Computed values

Calculations on rock salt NSc (under uniaxial strain of +0.5% in the [001] direction) with WC yield a mean density of states in a window of roughly ±0.2 eV centred on E_F of 0.026 states/eV per atom, a strain-induced change in total energy of 0.316 meV per atom and a σ_uniaxial (tensile > 0) of 1.861 GPa. Calculations on As₄In₅Sb (space group I4̄m2) with vdW-DF (remark: without LO-TO splitting) yield a highest-frequency Γ mode without LO–TO splitting of 200 cm-1. Calculations on GeSi₄ (space group R3m) (under uniaxial strain of -1.5% in the [112̄0] direction) with DFT (PBE) yield an electron effective mass m* of 0.26 m_e. With PBE+D3(BJ), we obtain for lithium iodide (LiI) (space group Fm3̄m) a bulk modulus K of 25 GPa. In experiments on it, the bulk modulus is 17.3 GPa (ultrasonic). Calculations on tantalum niobium selenide (TaNbSe₃) (space group P2₁/m) with DFT (PBE) yield a shortest Ta–X distance (X in the first shell) of 2.533 Å and a longest center-to-vertex distance in the Ta coordination polyhedron of 2.741 Å. Calculations on lead tin oxide (PbSnO₃) (space group Amm2) (+0.75% (010) biaxial strain) with DFT (PBEsol) yield a volume of 13.9 Å3/atom. Measurements on unstrained PbSnO3 (Fd-3m) find a volume of 15.39 Å³/atom (diffraction). Calculations on the Sr-Be-Ti-Pb compound SrBeTiPb₂ (space group P4/nmm) (-0.75% (001) biaxial strain) with PET-OMat-S (machine-learned potential) yield a strain-induced change in total energy of 0.821 meV per atom and a mean in-plane stress (negative in compression) of -0.705 GPa. Calculations on NiPtAg2Cu4 (space group P4/mmm) (+2.4% biaxial strain in the (001) plane) with EAM (force field) yield a strain-induced change in total energy of 3.367 meV per atom and a mean in-plane stress (negative in compression) of 1.776 GPa. Calculations on Ga₂NP (space group P3m1) with DFT (PBE) yield a mass per unit volume of 4.744 g/cm3, an average nearest-neighbor distance ⟨d_NN⟩ of 2.090 Å, a lattice parameter along the a axis of 3.555 Å, a cell length c of 5.899 Å and a ⟨d⟩ from the P site to its 4 NNs of 2.302 Å. With DFT (PBEsol), we obtain for calcium magnesium germanide (CaMgGe) (space group F4̄3m) (-2% (111) biaxial strain) a volume of 24.6 Å3/atom. Calculations on In2GaAlO6 (space group Cm) (+0.8% uniaxial strain along [010]) with DFT (PBE) yield a volume of 12.2 Å3/atom. With DFT-LDA, we obtain for magnesium zinc oxide (Mg₃ZnO₄) (space group Pm3̄m) a volume of 9.1 Å3/atom. Calculations on Al4TeSeS2 (space group P3m1) (+1% biaxial strain in the (0001) plane) with PBE+D3(BJ) yield a strain-induced change in total energy of 1.631 meV per atom and a mean in-plane stress (negative in compression) of 1.098 GPa. With PBE+D3(BJ), we obtain for tin oxide (SnO) (space group Pmn2₁) (-0.5% (010) biaxial strain) an ε_s of 15.4. As measured, unstrained SnO (tP4, P4/nmm) has a static permittivity of 9.72. With PET-OMat-S (machine-learned potential), we obtain for LaFeO3 (space group P-3m1) a volume of 13.5 Å3/atom. In the lab, LaFeO3 (Pnma) shows a volume of 12.10 Å³/atom (50 K, diffraction). With DFT (PBEsol), we obtain for zinc tin nitride (ZnSnN₂) (space group P3m1) a frequency of the lowest Γ-point optical mode (negative values denote imaginary frequencies) of 90.30 cm-1.